Computed values

Compound  Symmetry  System  Functional  Remark  Calculated energy gap [eV]  experimental value
orthorhombic BaTiO3  -  +2% uniaxial strain along [010]  r²SCAN  -  2.99  BaTiO3 (P4mm): band gap 3.3 eV (n-type)
VMo3STe7  P3m1  -  r2SCAN+rVV10  -  0.00  -
orthorhombic B4NPAs2  Pmm2  at 6 GPa  PBE+D3(BJ)  -  0.00  -
monoclinic ZrPtNi2Si4  Pm  +1.5% shear strain between [010] and [001]  PBEsol  -  0.00  -
tetragonal ZnPbO2  P4mm  -  HSE06@PBE  -  2.98  -
rhombohedral ordered Sn0.5Ge0.5Te  R-3m  -1% uniaxial strain along [11-20]  LDA  doubtful: so small a gap may close between the k-points  0.03  -
trigonal MnNiSbI  P3m1  on the lattice of FeNiSbI  LDA  -  0.00  -
orthorhombic RuOS  Pmn2_1  -1.6% biaxial strain in the (001) plane  HSE06@PBE  -  2.69  -
Ti3S5Te  -  sheet  PBE  -  0.00  -
BiSbSeTe2  -  free-standing 2D crystal, +1% biaxial strain in its plane  HSE06  -  1.09  -
hexagonal Zn2Ga2O5  P6_3/mmc  -  HSE06@PBE  -  3.02  -
monoclinic ZrVSe4  Pc  +1.6% biaxial strain in the (001) plane  HSEsol  -  0.00  -
Hg2Ta2O7  Fd-3m  -  HSEsol  -  2.01  band gap 1.8 eV (n-type electrode)
tetragonal SrAgSF  P4/nmm  -  HSE06@PBE  -  2.31  -
monoclinic ordered MgS0.75Te0.25  Cm  at 4 GPa  mBJ  -  3.30  -
rhombohedral Cd2Zn3Se2Te3  R3m  -  HSE06  -  1.03  -
rhombohedral TaW  R-3m  -  vdW-DF2  -  0.00  -
orthorhombic ordered Hf0.75Ti0.25O2  Pmm2  -  r²SCAN  -  3.07  -
MgAl2S4  Pnma  +2.25% biaxial strain in the (010) plane  HSE06@PBE  -  3.85  MgAl2S4 (Pnma): optical gap 4.33 eV (at 13 K, by optical absorption, on a single crystal)
cubic Ba2MnMoO6  Fm-3m  +4.5% biaxial strain in the (001) plane, other dimensions held  HSE06  doubtful: the step to a band edge, which was taken from another method's bands, may not hold here  1.41  -
Zr3Si3N8  P-6  -  revPBE  -  2.17  -
trigonal InGa5N6  P3m1  -1.5% biaxial strain in the (0001) plane  HSE06@PBE  -  1.89  -
tetragonal Na2TaNbO6  P4/mmm  +1.2% uniaxial strain along [110]  LDA  -  1.68  -
tetragonal FeCo6Pt7  P4/mmm  -  r²SCAN  -  0.00  -